DFT results

Compound  Symmetry  Case  Functional  Remark  Result  experiment
wurtz-stannite Cu2FeSiS4  -  udud magnetic order  DFT-PBEsol  -  maximum local spin moment 3.034 μ_B; energy difference E − E(ferromagnetic start) -8.463 meV per Fe atom  Cu2FeSiS4 (Pmn21): ordered moment 2.9 μB (for Fe, 2 K, neutron powder diffraction)
rhombohedral Ag2Cr3TaS8  R-3m  up-up-down spin configuration  hybrid DFT (HSE06)  -  maximum local spin moment 2.980 μ_B  -
CuV2O6  P-1  +2% uniaxial strain along [001]  hybrid DFT (HSE06)  -  maximum local spin moment 0.770 μ_B  unstrained CuV2O6 (triclinic, P-1): ordered moment 0.72 μB (for Cu, 0 K, powder neutron diffraction with NMR extrapolation)
rhombohedral VFe5Al2  R-3m  -  DFT-PBEsol  doubtful: a reported test of magnetic order or of stability may not show what is said of it  maximum local spin moment 2.356 μ_B  -
monoclinic C14H24N2NiO15P4  C2/c  +1% biaxial strain parallel to (001)  r2SCAN+rVV10  -  maximum local spin moment 1.685 μ_B  -
monoclinic MoBr4  C2/m  uniaxial strain ε = +0.8% along [001]  r2SCAN+rVV10  -  maximum local spin moment 0.828 μ_B  -
MoPO4  Cmcm  at 15 GPa  PBEsol+SOC  not the ground state  maximum local spin moment 2.501 μ_B; magnitude of the largest atomic orbital magnetic moment 0.075 μ_B  -
monoclinic BaTi2InO6  Cm  -  DFT (r2SCAN)  -  maximum local spin moment 0.334 μ_B  -